First-principles data

With GGA-PBE, we obtain for CuIn5S4Se4 in Cmm2 (-3% uniaxial strain along [010]) (remark: doubtful: the gap is so narrow that the bands may be crossed or inverted) a theoretical E$_g$^dir of 0.205 eV.
With GW (G₀W₀@PBE), we obtain for ZnSiO$_3$ in Cm, No. 8 a theoretical E$_g$^dir of 3.124 eV.
With GGA-PBE, we obtain for Sr$_2$TiSnS$_6$ in P$\bar{3}$m1, No. 164 a theoretical E$_g$^dir of 0.227 eV.
Calculations on ordered Ga$_{0.25}$Al$_{0.75}$As in P$\bar{4}$m2, No. 115 with GW (G₀W₀@PBE) yield a theoretical E$_g$^dir of 1.942 eV. When Ga0.25Al0.75As (alloy, F-43m) is measured, the smallest direct gap is 2.42 eV (300 K, Schottky barrier photoresponse).
Calculations on ordered In$_{0.5}$Ga$_{0.5}$N in P3m1, No. 156 (+1% (10$\bar{1}$0) biaxial strain) with LDA yield a theoretical E$_g$^dir of 0.323 eV. In experiments on In0.5Ga0.5N (alloy, wurtzite, P63mc), the band gap is 1.75 eV (film, 295 K, optical absorption).
Calculations on CdZnS2 in Cm (on the lattice of CdZnSe2) with PBE0@PBE yield a theoretical E$_g$^dir of 2.726 eV.
Calculations on CeO$_2$ in I4$_1$/amd, No. 141 with GGA-PBE yield a theoretical E$_g$^dir of 1.462 eV. As measured, CeO2 (fluorite, Fm-3m) has a smallest direct gap of 3.37 eV (powder, diffuse reflectance).
Calculations on a free-standing 2D crystal of ordered MoS$_{0.5}$Se$_{1.5}$ (-1.6% equibiaxial in-plane strain) with optB86b-vdW yield a theoretical E$_g$^dir of 1.601 eV.
With HSE06, we obtain for cubic CsSnBr$_3$ in Pm$\bar{3}$m, No. 221 a theoretical E$_g$^dir of 1.105 eV.
Calculations on CaCd2As2 in P-3m1 with WC yield a theoretical E$_g$^dir of 0.316 eV.
Calculations on PbTiO$_3$ in Amm2, No. 38 (using the PbZrO$_3$ cell parameters) with GGA-PBE yield a theoretical E$_g$^dir of 2.817 eV.
Calculations on B1 KI (P = 1.5 GPa) with GW (G₀W₀@LDA) yield a theoretical E$_g$^dir of 6.171 eV. Experiment gives KI (NaCl structure, Fm-3m) at ambient pressure a band gap of 6.07 eV.